First-principles data

Task: estimate the DFT-PBE result for In2NSb (P-4m2, No. 115).
Answer: density ρ 6.122 g/cm^3, average distance from each atom to its closest neighbor 2.413 Å, cell length a 3.949 Å, unit cell dimension c 6.356 Å and average N-site bond length (4 nearest neighbors) 2.263 Å

Q: What does DFT-PBE give for ZrMoCu6 (Pmm2, No. 25)?
A: The density ρ is 8.582 g/cm^3, the average distance from each atom to its closest neighbor is 2.578 Å, the cell length a is 4.321 Å, the lattice parameter b is 5.752 Å, the unit cell dimension c is 4.425 Å and the average Cu-site bond length (12 nearest neighbors) is 2.695 Å.

Q: What does DFT-PBE give for rock-salt germanium(II) selenide (Fm-3m, No. 225)?
A: The density ρ is 5.547 g/cm^3, the average distance from each atom to its closest neighbor is 2.831 Å, the cell length a is 5.662 Å and the average Se-site bond length (6 nearest neighbors) is 2.831 Å.
In experiments on it, a = 5.73 Å (high-temperature cubic B1). In experiments on GeSe (orthorhombic, Pnma), the density is 5.6 g/cm³ (298 K).

Q: What does PBE+D3(BJ) give for TaReSSe3 (P3m1, No. 156)?
A: The density ρ is 9.027 g/cm^3, the average distance from each atom to its closest neighbor is 2.510 Å, the cell length a is 3.343 Å, the unit cell dimension c is 12.09 Å and the average Re-site bond length (6 nearest neighbors) is 2.516 Å.

Q: What does rev-vdW-DF2 give for SnPbO2 (Cmc2_1, No. 36)?
A: The density ρ is 8.150 g/cm^3, the average distance from each atom to its closest neighbor is 2.174 Å, the cell length a is 4.794 Å, the lattice parameter b is 5.142 Å, the unit cell dimension c is 11.84 Å and the average Pb-site bond length (2 nearest neighbors) is 2.340 Å.

Task: estimate the r²SCAN+D3(BJ) result for YAl2B3N6 (P-6m2).
Answer: density ρ 3.122 g/cm^3, average distance from each atom to its closest neighbor 1.756 Å, cell length a 3.011 Å, unit cell dimension c 17.57 Å and average Y-site bond length (3 nearest neighbors) 1.738 Å

Task: estimate the DFT-PBEsol result for LuIn3 (Pm-3m, No. 221).
Answer: density ρ 9.317 g/cm^3, average distance from each atom to its closest neighbor 3.199 Å, cell length a 4.524 Å and average In-site bond length (12 nearest neighbors) 3.199 Å
In the lab, LuIn3 (Pm-3m) shows a = 4.553 Å (diffraction).

Task: estimate the DFT-PBEsol result for In2NiSn (Fm-3m, No. 225).
Answer: density ρ 8.209 g/cm^3, average distance from each atom to its closest neighbor 2.990 Å, cell length a 6.906 Å and average In-site bond length (8 nearest neighbors) 2.990 Å

Task: estimate the DFT-PBEsol result for cubic perovskite potassium trifluoromagnesate (+3% biaxial strain in the (001) plane).
Answer: density ρ 3.023 g/cm^3, average distance from each atom to its closest neighbor 2.174 Å, shortest bond length from Mg to its first coordination sphere 1.962 Å, longest center-to-vertex distance in the Mg coordination polyhedron 2.053 Å and (001) out-of-plane strain -1.551 %
Experimentally, unstrained KMgF3 (Pm-3m) has a density of 3.2 g/cm³.

Task: estimate the DFT-PBE result for NaLi2CuHfSe4 (P-42m, No. 111).
Answer: density ρ 4.106 g/cm^3, average distance from each atom to its closest neighbor 2.593 Å, cell length a 6.409 Å, unit cell dimension c 5.857 Å and average Hf-site bond length (4 nearest neighbors) 2.505 Å

Q: What does DFT-PBEsol give for TeMoO6 (P4/mmm, No. 123)?
A: The density ρ is 4.884 g/cm^3, the average distance from each atom to its closest neighbor is 1.890 Å and the cell length a is 3.788 Å.

Q: What does rev-vdW-DF2 give for Ti3SSe5 (P3m1)?
A: The density ρ is 5.016 g/cm^3, the average distance from each atom to its closest neighbor is 2.524 Å, the cell length a is 3.494 Å, the unit cell dimension c is 17.86 Å and the average Ti-site bond length (6 nearest neighbors) is 2.533 Å.

Q: What does DFT-PBE give for YTiO3 (Pm-3m, No. 221)?
A: The density ρ is 5.224 g/cm^3, the average distance from each atom to its closest neighbor is 2.104 Å, the cell length a is 3.887 Å and the shortest Ti nearest-neighbor distance is 1.943 Å.

Q: What does DFT-PBEsol give for AuCu3-type ScIn3 (Pm-3m, No. 221) (-2% biaxial strain in the (001) plane)?
A: The density ρ is 7.513 g/cm^3, the average distance from each atom to its closest neighbor is 3.084 Å, the shortest bond length from In to its first coordination sphere is 3.084 Å, the longest center-to-vertex distance in the In coordination polyhedron is 3.142 Å and the (001) out-of-plane strain is 1.666 %.

Task: estimate the DFT-PBEsol result for Ni3Ir (Pmm2, No. 25).
Answer: density ρ 13.28 g/cm^3, average distance from each atom to its closest neighbor 2.508 Å, cell length a 2.575 Å, lattice parameter b 4.115 Å, unit cell dimension c 4.347 Å and average Ni-site bond length (12 nearest neighbors) 2.534 Å

Task: estimate the DFT-PBEsol result for ordered CdS0.5Se0.5 (P3m1, No. 156) (P3m1 order with 17% unlike pairs).
Answer: density ρ 5.306 g/cm^3, average distance from each atom to its closest neighbor 2.561 Å, cell length a 4.205 Å and unit cell dimension c 20.59 Å

Q: What does DFT-PBEsol give for cubic perovskite caesium lead chloride?
A: The density ρ is 4.181 g/cm^3, the average distance from each atom to its closest neighbor is 3.042 Å, the cell length a is 5.618 Å and the average Cl-site bond length (2 nearest neighbors) is 2.809 Å.
Experimentally, it has a density of 4.168 g/cm³ (cubic perovskite, 323 K, X-ray) and a = 5.599 Å (cubic perovskite, above 47 C).

Q: What does rev-vdW-DF2 give for Ge2ScGaTe5 (P3m1, No. 156)?
A: The density ρ is 5.926 g/cm^3, the average distance from each atom to its closest neighbor is 2.840 Å, the cell length a is 4.103 Å, the unit cell dimension c is 17.26 Å and the average Sc-site bond length (6 nearest neighbors) is 2.922 Å.

Q: What does PBE+D3(BJ) give for LiScBr4 (Cmmm, No. 65)?
A: The density ρ is 3.866 g/cm^3, the average distance from each atom to its closest neighbor is 2.630 Å, the cell length a is 8.703 Å, the lattice parameter b is 9.416 Å, the unit cell dimension c is 3.895 Å and the average Sc-site bond length (6 nearest neighbors) is 2.651 Å.

Q: What does DFT-PBE give for Pb2TiHfO6 (P4/mmm)?
A: The density ρ is 9.072 g/cm^3, the average distance from each atom to its closest neighbor is 2.172 Å, the cell length a is 5.736 Å, the unit cell dimension c is 4.098 Å and the average Hf-site bond length (6 nearest neighbors) is 2.075 Å.

Q: What does DFT-PBEsol give for SnAl5 (C2/m, No. 12)?
A: The density ρ is 3.873 g/cm^3, the average distance from each atom to its closest neighbor is 2.846 Å, the lattice parameter b is 2.998 Å, the unit cell dimension c is 6.010 Å, the lattice angle β of the conventional cell is 103.2 degrees and the average Sn-site bond length (12 nearest neighbors) is 3.022 Å.

Q: What does DFT-r2SCAN give for In2ClI (P4/mmm)?
A: The density ρ is 4.244 g/cm^3, the average distance from each atom to its closest neighbor is 3.365 Å, the cell length a is 4.759 Å, the unit cell dimension c is 6.772 Å and the average In-site bond length (6 nearest neighbors) is 3.372 Å.

Task: estimate the DFT-PBE result for LiZn2 (P63/mmc).
Answer: density ρ 4.759 g/cm^3, average distance from each atom to its closest neighbor 2.681 Å, cell length a 5.156 Å, unit cell dimension c 8.347 Å and average Li-site bond length (16 nearest neighbors) 3.044 Å

Task: estimate the DFT-PBE result for SrPbO3 (strontium metaplumbate) (Imma, No. 74).
Answer: density ρ 7.349 g/cm^3, average distance from each atom to its closest neighbor 2.265 Å, cell length a 6.011 Å, lattice parameter b 8.524 Å, unit cell dimension c 6.048 Å and shortest Pb nearest-neighbor distance 2.199 Å
When SrPbO3 (perovskite, Pnma) is measured, the density is 7.828 g/cm³ (from unit-cell volume).

Task: estimate the DFT-PBEsol result for Pb2SnTiS6 (Amm2, No. 38) (at 4 GPa).
Answer: density ρ 5.828 g/cm^3, average distance from each atom to its closest neighbor 2.395 Å, shortest bond length from Ti to its first coordination sphere 2.235 Å, longest center-to-vertex distance in the Ti coordination polyhedron 2.356 Å and volumetric strain -19.04 %

Task: estimate the DFT-PBE result for ordered Sc0.25In0.25Al0.5N (P1, No. 1) (P1 order with 56% unlike pairs).
Answer: density ρ 4.413 g/cm^3, average distance from each atom to its closest neighbor 1.956 Å, cell length a 6.141 Å, lattice parameter b 6.796 Å and unit cell dimension c 8.385 Å

Q: What does r²SCAN+D3(BJ) give for InB7N8 (Imm2)?
A: The density ρ is 3.063 g/cm^3, the average distance from each atom to its closest neighbor is 1.498 Å, the cell length a is 2.612 Å, the lattice parameter b is 26.62 Å, the unit cell dimension c is 4.718 Å and the average In-site bond length (3 nearest neighbors) is 1.779 Å.

Task: estimate the rev-vdW-DF2 result for Ge2BiSb3S8 (R3m, No. 160).
Answer: density ρ 4.926 g/cm^3, average distance from each atom to its closest neighbor 2.677 Å, cell length a 3.888 Å, unit cell dimension c 75.40 Å and mean distance between the S site and its first-shell neighbors 2.808 Å

Task: estimate the rev-vdW-DF2 result for AlBSb2 (C2/m).
Answer: density ρ 5.288 g/cm^3, average distance from each atom to its closest neighbor 2.205 Å, cell length a 11.37 Å, lattice parameter b 3.617 Å, unit cell dimension c 9.479 Å and lattice angle β of the conventional cell 115.0 degrees

Q: What does DFT-PBEsol give for SnSi2 (I4/mmm, No. 139) (at 3 GPa)?
A: The density ρ is 5.348 g/cm^3, the average distance from each atom to its closest neighbor is 2.655 Å and the shortest Sn nearest-neighbor distance is 2.962 Å.

Task: estimate the DFT-PBEsol result for MoPt (Pm-3m, No. 221).
Answer: density ρ 15.60 g/cm^3, average distance from each atom to its closest neighbor 2.720 Å, cell length a 3.140 Å and average Mo-site bond length (8 nearest neighbors) 2.720 Å
In experiments on MoPt (phase not stated), the density is 15.7 g/cm³ (approximate).

Task: estimate the DFT-PBE result for IrRu2Ni (P-6m2).
Answer: density ρ 14.05 g/cm^3, average distance from each atom to its closest neighbor 2.602 Å, cell length a 2.706 Å, unit cell dimension c 8.446 Å and average Ir-site bond length (12 nearest neighbors) 2.691 Å